Simulation summary

compound, symmetry, case, theory, remark, highest-frequency Γ mode without LO–TO splitting [1/cm], measured
Ni2Al, Cmc21, at 2.5 GPa, DFT-r2SCAN, without LO-TO splitting, 379, -
K2HfH6, P-62m, "+1.5% biaxial strain in the (0001) plane, other dimensions held", DFT-r2SCAN, without LO-TO splitting, 1399, -
Mg2Co3In, "Cmmm, No. 65", -, DFT-HSE06, "doubtful: the run may have ended in a false, metastable or unconverged electronic or spin state; without LO-TO splitting", 323, -
MoCrN, "P4/nmm, No. 129", constrained to the NbCrN lattice, DFT-PBEsol, without LO-TO splitting, 549, -
CaSnSeO6, "P312, No. 149", -, DFT-r2SCAN, without LO-TO splitting, 681, -
Cu3NbS2Te2, "Cmm2, No. 35", -, PET-OMAD-S (machine-learned potential), without LO-TO splitting, 403, -
In4NAs2Sb, "P3m1, No. 156", -, DFT-r2SCAN, without LO-TO splitting, 503, -
Mg2ScWS3O3, "P1, No. 1", -, DFT-r2SCAN, without LO-TO splitting, 906, -
Sc4TiO8, "C2/m, No. 12", -, DFT-PBEsol, without LO-TO splitting, 701, -
SrMg3SnN4, Cm, +1.5% biaxial strain in the (001) plane, DFT-HSE06, without LO-TO splitting, 729, -
Ti3GeO8, "P-4m2, No. 115", -, DFT-PBEsol, without LO-TO splitting, 717, -
LaAgMo2O8 (silver lanthanum molybdate), "I-4, No. 82", at 15 gigapascals, DFT-PBEsol, without LO-TO splitting, 884, -
Ga2At3, "I4_1/amd, No. 141", -1.5% (110) biaxial strain, PET-MAD-S 1.6 (machine-learned potential), without LO-TO splitting, 123, -
TaV2SiC4, "P3m1, No. 156", -, DFT-PBEsol, without LO-TO splitting, 737, -
BaCu2SiS4, "I-42m, No. 121", -, DFT-r2SCAN, without LO-TO splitting, 513, -
MgSbO2F, "P2_1/m, No. 11", under uniaxial strain of +1% in the [001] direction, r²SCAN+rVV10, without LO-TO splitting, 685, -
Li4HF3, "Pm-3m, No. 221", -, DFT-PBEsol, without LO-TO splitting, 943, -
Sr3Al2O6 (tristrontium aluminate), "I4/mmm, No. 139", -, PET-MAD-S 1.6+D3(BJ) (machine-learned potential), without LO-TO splitting, 726, -
MgHgZn2S4, R3m, -, DFT-HSE06, without LO-TO splitting, 380, -
Ti5Ta, "Cmmm, No. 65", -, DFT-PBEsol, without LO-TO splitting, 229, -
Zr2TiPt, "P4/mmm, No. 123", -, EAM (force field), without LO-TO splitting, 217, -
Ba4BiAsO8, "Cmmm, No. 65", "uniaxially strained by +1.5% along [100], zero transverse strain", DFT-r2SCAN, without LO-TO splitting, 647, -
Pb2MgSSe2, "Imm2, No. 44", constrained to the Pb2CdSSe2 lattice, PET-MAD-S 1.6 (machine-learned potential), without LO-TO splitting, 205, -
hexagonal WSi2, P6222, -1% uniaxial strain along [1-100], DFT-PBEsol, without LO-TO splitting, 424, "WSi2 (I4/mmm): highest zone-centre phonon 450 cm⁻¹ (film, Raman scattering)"